DFT results

CaMgRh2Si2 (space group P-3m1)
functional: r2SCAN
volume: 17.6 Å³ per atom

Ga6P2AsSb3 (space group P3m1)
functional: LDA
volume: 24.1 Å³ per atom

WNi7 (space group P-6m2), +1.5% uniaxial strain along [1-100]
functional: SOGGA11
volume: 12.2 Å³ per atom

K5PtAgO2 (space group P4/mmm)
functional: PBEsol
volume: 28.6 Å³ per atom

B2 RhIn, uniaxial [111] strain of +0.5%
functional: MS-B86bl
volume: 16.5 Å³ per atom
measured: unstrained RhIn (Pm-3m): volume 16.32 Å³/atom (diffraction)

C6H11NO2 (space group P-1), uniaxial [010] strain of +0.5%
functional: PET-MAD-S 1.6+D3(BJ) (machine-learned potential)
volume: 7.7 Å³ per atom
measured: unstrained C6H11NO2 (P-1): volume 8.07 Å³/atom (293 K, diffraction)

WSnS2Se2 (space group R3m), pressure: 3 GPa
functional: rev-vdW-DF2
volume: 20.3 Å³ per atom

InAlN2 (space group P-4m2), pressure: 2 GPa
functional: PBEsol
volume: 12.6 Å³ per atom

Cr4N3 (space group I4/mmm)
functional: r2SCAN
volume: 10.0 Å³ per atom

Ba2CaNAs (space group P4/mmm)
functional: r2SCAN
volume: 28.5 Å³ per atom

FeSi (space group Pm-3m), +1% biaxial strain in the (111) plane
functional: vdW-DF3-opt2
volume: 10.4 Å³ per atom

fluorine (F) (space group Fmmm)
functional: r²SCAN+D3(BJ)
volume: 13.4 Å³ per atom

HfTiW2Si4 (space group Pmmm)
functional: r²SCAN+SOC
volume: 15.0 Å³ per atom

Na2CaBr4 (space group I4/mmm)
functional: HSE06
volume: 35.0 Å³ per atom

La3Cu4In4 (space group I-43m)
functional: r2SCAN
volume: 23.0 Å³ per atom

In3GaGe4O14 (space group R-3m)
functional: MACE-MPA-0 (machine-learned potential)
volume: 10.7 Å³ per atom